DFT results

r2SCAN+rVV10 predicts that ordered Ge₃Sb₁.₅As₀.₅ in Pm, No. 6 has a bulk modulus of 39 GPa.

r²SCAN gives Rb₂Cu₂TiS₄(001) surface in P4₂/mcm, No. 132 an ionization potential of 1.69 eV.

Boltzmann equation in r2SCAN+rVV10 predicts that BeAlAsPo in R3m, No. 160 (temperature: 300) has a mean lattice thermal conductivity in r2SCAN with dispersion forces at 300 K of 47.4 W/(m K), a lattice thermal conductivity in its worst direction at 300 K by the Boltzmann equation in r2SCAN of 35.28 W/(m K), a ratio of the best direction's lattice thermal conductivity to the worst's at 300 K by the Boltzmann equation in r2SCAN of 1.52, a mean width of the phonons, as a share of their frequency, at 300 K by the Boltzmann equation in r2SCAN of 0.30 % and a share of the lattice thermal conductivity that is tunnelling between modes at 300 K by the Boltzmann equation in r2SCAN of 0.00 %.

r²SCAN predicts that Pb₂NiTeO₆(101) surface in C2/m, No. 12 has a surface energy of 0.78 J/m².

r²SCAN predicts that Li2ZrTiPt2Ga2 in R3m has a volume of 14.9 Å³ per atom.

r²SCAN predicts that Ti₈C₆N in Fm3̄m, No. 225 has a density of 4.87 g/cm³, an energy above competing phases of 32 meV/atom, a cohesive energy of 6.95 eV/atom and a states at Fermi level of 0.35 per eV per atom.

r2SCAN+rVV10 predicts that In₃S₄ in Fd3̄m, No. 227 has a volume of 23.8 Å³ per atom. Experiment gives In3S4 (Fd-3m) a volume of 22.02 Å³/atom (diffraction).

r2SCAN+rVV10 predicts that LaO(O₂) in Pmmn, No. 59 (remark: the magnetic order is undecided) has a net magnetic moment of 0.25 μB per atom.